DFT results

Task: estimate the r2SCAN+U+rVV10 and HSE06 result for MnSO4·5H2O (P-1).
Answer: low-frequency dielectric constant 6.2

Q: What does r2SCAN and HSE06 give for rhombohedral F6HgRh (R-3, rhombohedral)?
A: The low-frequency dielectric constant is 7.2.

Task: estimate the DFT (r2SCAN) result for BaSi2O5 (Pnma).
Answer: low-frequency dielectric constant 7.7
When it is measured, the static permittivity is 6.7 (polycrystal, 92% dense, Hakki-Coleman resonator).

Task: estimate the r2SCAN+U and HSE06 result for magnesioferrite (Fe2MgO4).
Answer: low-frequency dielectric constant 14.3
In the lab, Fe2MgO4 (Fd-3m) shows a static permittivity of 9.66 (ceramic, at 6.6 cm wavelength, sintered 1200 C, quenched).

Task: estimate the DFT (r2SCAN) result for orthorhombic BaO5Ti2 (Pnma, orthorhombic).
Answer: low-frequency dielectric constant 18.8
As measured, BaO5Ti2 (C2) has a static permittivity of 200 (ceramic, 293 K, at 1 MHz).

Q: What does DFT (r2SCAN) give for usovite (Al2Ba2CaF14Mg)?
A: The low-frequency dielectric constant is 8.9.

Task: estimate the r2SCAN and r2SCAN+rVV10 result for tetragonal CuGaI4 (I-4, tetragonal).
Answer: low-frequency dielectric constant 6.2

Q: What does r2SCAN and r2SCAN+rVV10 give for monoclinic S2SnSr (P2_1/c, monoclinic)?
A: The low-frequency dielectric constant is 17.6.